Simulation summary

* Nb in #229, pressurized to 2 GPa: r2SCAN density of states within about 0.2 eV of the Fermi level 1.453 states/eV per atom, mean Fermi velocity 5.829 10⁵ m/s
* Sn3Ge3Si2 in P3m1: PBE bulk modulus 50 GPa
* WMoSe2S2 in P3m1: PET-MAD-S 1.6 (machine-learned potential) (remark: doubtful: it includes the strain energy of another functional's geometry) formation energy -0.80 eV/atom
* Ba-Ru-Bi compound BaRu2Bi2 in #139: PBE lowest optical phonon at the zone centre (negative if imaginary) 59.20 cm⁻¹
* MoSn in P63mc: WC volume 22.4 Å³/atom
* BiSbS3 in C2/m, on the lattice of BiSbSe3: HSE06 computed smallest direct gap 1.633 eV
* RePt2Ni in P4/mmm: PET-OMat-S (machine-learned potential) elastic constant C44 92.45 GPa, Poisson's ratio (Hill average) 0.374, longitudinal speed of sound in a polycrystal 4.583 km/s, transverse speed of sound in a polycrystal 2.059 km/s, elastic Debye temperature 284.5 K
* sodium niobium oxide (NaNbO3) in #38, -1% [010] uniaxial strain: HSE06@PBE computed band gap 3.93 eV; vs experiment: unstrained NaNbO3 (Pbcm): band gap = 3.26 eV
* BaSrGe2O6 in P4/mmm: SevenNet-0 (machine-learned potential) elastic constant C44 121.1 GPa
* Cu3Au-type MnNi3: SevenNet-l3i5 (machine-learned potential) volume 11.3 Å³/atom; vs experiment: volume = 11.60 Å³/atom (diffraction)
* Sm2AuAgSb4 in P-4m2: PBEsol (remark: not the ground state) volume 24.2 Å³/atom
* niobium tungsten chromium nitride (NbWCr2N2) in #129, ordered P4/nmm structure with 0% unlike-atom pairs: PET-OMat-S (machine-learned potential) formation energy -0.43 eV/atom
* La-Cu-Ag compound La2Cu2Ag in #127: MACE-MPA-0 (machine-learned potential) lowest optical phonon at the zone centre (negative if imaginary) 47.69 cm⁻¹
* Cs2CuAlCl6 in P4/mmm: PBE density of states within about 0.2 eV of the Fermi level 0.106 states/eV per atom
* cesium rubidium lead bromide (CsRbPb2Br6) in #123: PBE hole mass (harmonic mean over directions) 0.178 m_e
* Y2GeSnO7 in #8, biaxially strained by -2.25% in the (010) plane: LAK (remark: doubtful: it includes the strain energy of another functional's geometry) energy relative to the unstrained cell 8.578 meV/atom
* InB2N3 in Cm, +4.5% shear strain between [100] and [010]: PBE0@PBE computed band gap 4.21 eV
* VAsF in #65: PBEsol (remark: not the ground state) net magnetic moment 0.39 μB/atom
* Sc-Cu compound ScCu2 in #139, pressurized to 15 GPa: r2SCAN density of states within about 0.2 eV of the Fermi level 0.325 states/eV per atom, mean Fermi velocity 5.601 10⁵ m/s
* CuBr-IV: PBE0 computed band gap 2.60 eV; vs experiment: CuBr (F-43m): band gap = 3.08 eV
* Sr3ZrTi2O9 in P-3m1: PBE computed band gap 2.25 eV
* strontium vanadium tungsten oxide (Sr4V6WO16) in #217: PBE+U lattice constant a 10.18 Å
* tetragonal rutile SnO2, biaxially strained by +2% in the (001) plane: PBE+D3(BJ) lowest optical phonon at the zone centre (negative if imaginary) 93.41 cm⁻¹
* hafnium titanium nitride (Hf2TiN3) in #12: LAK volume 11.2 Å³/atom
* tungsten rhenium oxide (WReO6) in #123, biaxially strained by -1.5% in the (110) plane: PET-MAD-S 1.6 (machine-learned potential) volume 13.2 Å³/atom
* tetragonal LaVO4, biaxially strained by +2% in the (100) plane: PBEsol mean electron effective mass 1.21 m_e
* TiBrCl in #74: LAK (remark: doubtful: it includes the strain energy of another functional's geometry) formation energy -1.48 eV/atom
* BaFe2PAs in #107, biaxially strained by +1.5% in the (110) plane: PBEsol strain normal to the (110) plane -0.779 %
* Li2TaNbO6 in C2/c: PBEsol (remark: doubtful) hole mass (harmonic mean over directions) 1.481 m_e
* copper indium chloride (CuInCl4) in #10: r2SCAN mean electron effective mass 0.58 m_e
* lanthanum yttrium titanium oxide (LaYTi2O6) in #123: PBEsol density of states within about 0.2 eV of the Fermi level 0.391 states/eV per atom
* hexagonal close-packed Mg: PBE (remark: without LO-TO splitting) highest zone-center phonon frequency 261 cm-1; vs experiment: highest zone-centre phonon = 7.23 THz (hcp, 290 K, Γ3+ mode, from force-constant fit to measured phonon data)